Simulation summary

Fe3RuP4 [#5] / PBEsol / polycrystalline P-wave velocity 6.747 km s⁻¹ / aggregate shear-wave velocity VS 3.215 km s⁻¹ / Debye temperature (elastic) 473.4 K
K2Sn3Te5 [#12], (100) surface plane, 13.6 Å slab / PBEsol / E_vac − E_CBM 3.60 eV
ordered Sn0.1Si0.4Ge0.5 [#44], neutral antisite Sn on the Ge sublattice (site 2 of 5), relative to the pure elements, supercell of 30 atoms / LDA (remark: doubtful: it includes the strain energy of another functional's geometry) / formation enthalpy 0.13 eV
Sr5Sn3 [Fmmm], Sb substituting for Sn (8-fold site), 1 in 12 / PBEsol (remark: doubtful) / net magnetic moment of the simulation cell (spin only) 0.245 μB / largest on-site spin moment 0.006 μB
ordered InP0.125As0.875 [#38] / BEEF-vdW / calculated gap between the highest occupied and lowest unoccupied levels 0.000 eV
IrPd3In4 [#123], neutral antisite Pd on the In sublattice (next to 6 In, 4 Ir and 4 Pd), 32 atoms/cell / r²SCAN / near-Fermi-level density of states (DOS, window half-width ≈ 0.4 eV) 0.349 states/eV per atom
anatase (titanium dioxide), Au incorporated on the Ti sublattice, 1 of 10 replaced / HSE06 / ΔE_sub 12.38 eV
RbK2V3Cl18 [Imm2] / r²SCAN (remark: doubtful) / conduction-band effective mass 1.84 m₀
ordered HfS0.5Se1.5 [#11] / rVV10 / bulk modulus B0 36 GPa
BaH4O2I2 [#15], S incorporated on the I sublattice, 1 of 8 replaced / r2SCAN+rVV10 (remark: doubtful: it includes the strain energy of another functional's geometry) / ΔE_sub 2.53 eV
Sb3AsS6, 2D form / r²SCAN (remark: doubtful: it relaxed to a cell whose proportions differ from the given one's by over 8%) / valence band maximum below the vacuum level 5.74 eV
BeCd3S2Te2 [#160], (11-20) surface plane, 4.2 Å slab / HSE06 / E_vac − E_CBM 3.20 eV
antifluorite magnesium silicide / r²SCAN / volume 21.1 Å³/atom [experimental value: volume = 21.22 Å³/atom (diffraction)]
Ba2CrO3F [#129], (100) surface plane, 9.8 Å slab / r2SCAN+rVV10 (remark: doubtful: it includes the strain energy of another functional's geometry) / specific surface energy 1.09 J/m2
MoIr3 [P63/mmc], Ca substituting for Ir, 1 in 18 / r²SCAN / lattice parameter a 5.540 angstrom / cell parameter along the c axis 4.427 angstrom / average nearest-neighbor distance at the 12-coordinate dopant site 2.810 angstrom / relative change in mean atomic volume 2.189 %
HfZrTi2N4 [#166] / optB88-vdW / near-Fermi-level density of states (DOS, window half-width ≈ 0.4 eV) 0.400 states/eV per atom